First-principles data

TaV2C2 [Immm, No. 71]; RPA@r²SCAN; heat of formation: -0.58 eV per atom
CaHOAt [C2/m, No. 12]; r2SCAN; heat of formation: -2.01 eV per atom
HfTi2Fe [Immm, No. 71]; MS0; heat of formation: -0.21 eV per atom
BeZn3SeTe3 [Pmm2]; optB88-vdW; heat of formation: -0.49 eV per atom
AgRhS2 [P3m1, No. 156]; SevenNet-l3i5 (machine-learned potential); heat of formation: -0.25 eV per atom
HfPtPd2 [I4/mmm, No. 139]; HSE06; heat of formation: -1.04 eV per atom
Pb4Cd2Se5Te [P-3m1, No. 164]; WC; heat of formation: -0.48 eV per atom
Ti6Nb2CN [Fm-3m, No. 225]; PBEsol; heat of formation: -0.55 eV per atom
Sc4ZrRh [P4/mmm, No. 123]; PBEsol+SOC (remark: doubtful: it includes the strain energy of another functional's geometry); heat of formation: -0.29 eV per atom
Al2Pt [I4/mcm, No. 140]; SCAN+rVV10 (remark: doubtful: it includes the strain energy of another functional's geometry); heat of formation: -0.93 eV per atom; vs experiment: Al2Pt (Fm-3m): formation enthalpy = -252 kJ/mol (quoted from the de Boer and Pretorius compilations)
CuAuAg4 [C2/m, No. 12]; r2SCAN; heat of formation: 0.02 eV per atom
V8NiPd [Cmmm]; r2SCAN; heat of formation: -0.06 eV per atom